DFT results

In3PAsSb in Imm2, (1 0 0) surface, film thickness 8.6 Å by hybrid DFT (HSE06) → theoretical Eg^dir 1.403 eV
NbSnSe4 in P2/m by DFT (LDA) → theoretical band gap 0.00 eV
lithium gallium oxide (LiGaO2) in P4/mmm, (1 1 0) surface, film thickness 8.5 Å by RPBE+D3 → EA 4.76 eV
In2PBr in Pmn21 by PBE+D3(BJ) → formation energy from the elements -0.33 eV/atom
ordered CdSe0.5Te0.5 in P-4m2, neutral Te on the Se site, supercell size: 32 atoms, reference: pure elements by DFT (PBE) → defect formation enthalpy ΔHf 0.32 eV
NaCl-type barium monoxide, Cl incorporated on the O sublattice, 1 out of 16 by DFT (r2SCAN) (remark: doubtful: the moment doesn't fit the electron count, so bands are partly filled on this k-mesh) → total magnetic moment per cell 0.767 μ_B, maximum local spin moment 0.009 μ_B
α-aluminum, (1 1 0) surface, film thickness 14.2 Å by DFT (PBEsol) → theoretical band gap 0.00 eV; vs measured: bulk Al (Fm-3m): band gap 0 eV (a metal, no gap)
ordered Cd0.5Hg0.5Te in Pmc21, (1 1 0) surface, film thickness 8.0 Å by hybrid DFT (HSE06) → theoretical Eg^dir 1.686 eV
Zn3SSeTe in P3m1, neutral S interstitial, 36-atom cell, from the pure elements by PET-OMat-S (machine-learned potential) → defect formation enthalpy ΔHf 1.30 eV
InGaAsN in Pmm2 by SevenNet-0 (machine-learned potential) → alloy formation enthalpy from the P-4m2 parent compounds InGaN2 and InGaAs2 234.9 meV/atom
LiBeAs in P4/nmm, (0 0 1) surface, film thickness 12.1 Å by DFT (LDA) → theoretical band gap 1.08 eV
antifluorite K2O in Fm-3m, Cl substituting for O, 1 in 8 by DFT (r2SCAN) → a 6.563 Å, average distance from the dopant site to its 8 nearest neighbors 3.101 Å, volumetric strain based on volume per atom 9.271 %
InAlP2 in P-4m2, Si substituting for Al, 1 in 8 by PBE+D3(BJ) (remark: doubtful) → total magnetic moment per cell 0.000 μ_B, maximum local spin moment 0.000 μ_B
CoNiSi4 in I41/amd by MACE-MPA-0 (machine-learned potential) → formation energy from the elements -0.45 eV/atom
Cs2Pb2Cl5F in Amm2 by DFT (PBE) → theoretical band gap 2.53 eV
calcium chromate (CaCrO4) in I41/amd by PBEsol+U → effective mass of electrons 1.36 m0
corundum-type indium(III) oxide by DFT (LDA) → average volume per atom 12.6 Å³ per atom; vs measured: volume 12.61 Å³/atom (diffraction)
LiSb in P4/mmm by DFT (r2SCAN) (remark: doubtful) → DOS within ~0.4 eV of EF 0.328 states/eV per atom
MoCrB4 in R-3m by DFT (LDA) → DOS within ~0.4 eV of EF 0.363 states/eV per atom
ZrSeTe in P-6m2, neutral Te on the Se site, supercell size: 24 atoms, reference: pure elements by DFT (PBE) (remark: doubtful: it includes the strain energy of another functional's geometry) → defect formation enthalpy ΔHf 0.73 eV
Sc2GeSiO7 in Cm, N incorporated on the O sublattice (site 3 of 5), x_N = 7.14% by DFT (LDA) → total magnetic moment per cell 1 μ_B, maximum local spin moment 0.671 μ_B
ordered Sn0.5SiGe1.5N4 in Pm by DFT (PBEsol) → effective mass of electrons 0.31 m0
hcp copper, (0001) surface, film thickness 4.2 Å by EAM (force field) → specific surface energy 1.22 J/m²; vs measured: Cu (Fm-3m): mean surface energy 1.67 J/m² (near melting point)
NbWS4 in Cm by optB86b-vdW → DOS within ~0.2 eV of EF 0.457 states/eV per atom
niobium diarsenide (NbAs2) in C2/m, (1 0 0) surface, film thickness 12.2 Å by DFT (PBEsol) → ⟨dNN⟩ 2.610 Å, film thickness (nucleus to nucleus) 10.47 Å, minimum atomic pair distance r_min 2.534 Å
Al6PAs5 in Pm by DFT (r2SCAN) → formation energy from the elements -0.65 eV/atom
ordered GaTe0.5Se0.25S0.25 in P3m1, Ge incorporated on the Ga sublattice (site 1 of 4), 1 out of 16 by PBEsol+D3(BJ) (remark: doubtful: the moment doesn't fit the electron count, so bands are partly filled on this k-mesh) → theoretical HOMO-LUMO energy gap ΔEHL 0.000 eV
SnSSe in Pm, 2D sheet, 1 monolayer by r2SCAN+D3(BJ) → ionization potential 6.40 eV
Al4PN2As in Amm2 by PET-OMat-S (machine-learned potential) → average volume per atom 15.5 Å³ per atom
δ-WN in P-6m2, neutral N vacancy, 36-atom cell by r2SCAN+SOC → DOS within ~0.4 eV of EF 0.463 states/eV per atom
Ag2Ni3Sn2 in Cm by DFT (LDA) (remark: doubtful: it includes the strain energy of another functional's geometry) → formation energy from the elements 0.09 eV/atom
zinc germanium nitride (ZnGeN2) in P21/c, (0 1 0) surface, film thickness 12.7 Å by DFT (LDA) → ionization potential 6.18 eV